Simulation summary

formula	space group	case	measured	functional	atomic volume [Å3/atom]
PdZn3	No. 187	-	-	WC	14.2
NiAl2	No. 63	-	-	MACE-MPA-0 (machine-learned potential)	13.3
SnZr2N4	No. 74	-	-	PET-MAD-S 1.6 (machine-learned potential)	13.4
Zn2Hg2Se3Te	No. 6	at 2 gigapascals	-	PET-MAD-S 1.6+D3(BJ) (machine-learned potential)	26.0
normal spinel dizinc stannate	-	-	-	SevenNet-0+D3(BJ) (machine-learned potential)	11.8
ScAlGa2N4	R3m	+1.6% biaxial strain in the (0001) plane	-	PET-MAD-S 1.6 (machine-learned potential)	9.8
WSeTe	P-3m1	+1% biaxial strain in the (0001) plane	-	SevenNet-0+D3(BJ) (machine-learned potential)	22.7
CaAl2Si2	No. 164	ε_biax = +1% in the (0001) plane	unstrained CaAl2Si2 (P-3m1): volume 21.11 Å³/atom (diffraction)	PBEsol+D3	20.6
W3Mo4	No. 166	-	-	PET-OMat-S (machine-learned potential)	16.4
rhombohedral lanthanum iron oxide	No. 167	at 2 gigapascals	LaFeO3 (Pnma) at ambient pressure: volume 12.14 Å³/atom (275 K, diffraction)	GGA-PBEsol	11.7
SrCu2O3	No. 65	ε_biax = -3.6% in the (010) plane	-	GGA-PBEsol	12.5
LaIr3	No. 166	-	-	SCAN	17.9
ordered PtSi0.5Ge0.5	No. 26	+1.5% [100] uniaxial strain	-	GGA-PBE	16.2
CdZn2O3	Cm	-1% uniaxial strain along [010]	-	PET-OMat-S (machine-learned potential)	13.8
Ag3Cu3Sn2	No. 38	-	-	GGA-PBE	17.2
1T-stannic sulfide	-	-	-	PBEsol+D3	21.7